{"formula": "Hf₄N₅", "sg": "I4/m", "xc": "r2SCAN", "formation energy from the elements [eV per atom]": -1.9}
{"formula": "Sc₄GeS₃", "sg": "R3̄m", "xc": "r2SCAN", "formation energy from the elements [eV per atom]": -1.8}
{"formula": "Pr₅Co₁₉B₆", "sg": "P6/mmm", "xc": "r2SCAN", "atomic volume [A^3/atom]": 13, "measured": "volume 12.56 Å³/atom (diffraction)"}
{"formula": "Ba₂B₄Se₁₃", "sg": "P2₁/c", "xc": "HSE06", "calculated direct band gap [eV]": 2.25}
{"formula": "Tl₂AlF₅", "sg": "P4/mmm", "xc": "r²SCAN+rVV10", "formation energy from the elements [eV per atom]": -2.9}
{"formula": "Nb₂FeB₂", "sg": "P4/mbm", "xc": "r2SCAN", "formation energy from the elements [eV per atom]": -0.7}
{"formula": "Gd₂Ru₃Al", "sg": "P6₃/mmc", "xc": "r2SCAN", "atomic volume [A^3/atom]": 18}
{"formula": "ordered Ge₀.₅Si₀.₅O₂(112) slab", "sg": "I4̄", "xc": "r2SCAN", "surface energy γ [J/m^2]": 1.4}
{"formula": "NiTi2O5", "sg": "C2/c", "xc": "r²SCAN+U", "crystallographic density Dx [g/cm^3]": 4.65, "ΔE vs. competing phases [meV/atom]": 18}
{"formula": "Mg4HgS5", "sg": "R3m", "xc": "HSE06", "κL along a at room temperature (HSE06, BTE) [W/(m K)]": 10.86, "κL along b at room temperature (BTE, HSE06) [W/(m K)]": 10.86, "BTE-predicted c-direction phonon thermal conductivity κph at room temperature in HSE06 [W/(m K)]": 1.58, "phonon mean free path at 50% cumulative lattice thermal conductivity at room temperature (BTE, HSE06) [nm]": 24.9, "HSE06-BTE average κ_lat at room temperature with no isotope scattering [W/(m K)]": 8.09, "4-phonon to total scattering rate ratio τ_4ph⁻¹/τ_tot⁻¹ for heat-carrying modes at room temperature (HSE06) [%]": 18.2}
{"formula": "MoNiB2", "sg": "Pnma", "case": "(210) surface, no spin", "xc": "r2SCAN", "surface energy γ [J/m^2]": 2.6}
{"formula": "CaCr₂O(PO₄)₂", "sg": "Pnma", "xc": "r²SCAN+U", "atomic volume [A^3/atom]": 12}